First-principles data

Formula; Space group; Case; Functional; Remark; Computed bandgap [eV]; expt.
LaScO3; R-3c; -; DFT-PBEsol; -; 4.02; LaScO3 (Pnma): band gap 6.0 eV (onset of optical conductivity)
MgAgP; Pnma; +3% biaxial strain in the (001) plane; hybrid DFT (HSE06); doubtful: the step to a band edge, which was taken from another method's bands, may not hold here; 0.00; -
Ba2SrTi3O9; P4mm; -2.4% biaxial strain parallel to (001); AM05; -; 1.83; -
Pt2NiGe2; Amm2; pressurized to 2.5 GPa; DFT (r2SCAN); -; 0.00; -
chalcopyrite ZnSiAs2; I-42d; -3% biaxial (100) strain at constant perpendicular cell length; DFT-PBEsol; -; 0.78; unstrained ZnSiAs2 (chalcopyrite, I-42d): band gap 1.7 eV (298 K)
ordered Hg2Sn0.5Ge0.5Se4; C2; -; DFT (r2SCAN); -; 0.70; -
KSbS2; R-3m; -; DFT-PBE; -; 0.96; KSbS2 (C2/c): band gap 1.67 eV (polycrystal, 300 K, database entry flagged as not calculated)
rhombohedral WS2; -; -2.25% biaxial (0001) strain at constant perpendicular cell length; r²SCAN+D3(BJ); -; 1.17; unstrained WS2 (3R, R3m): optical gap 2.07 eV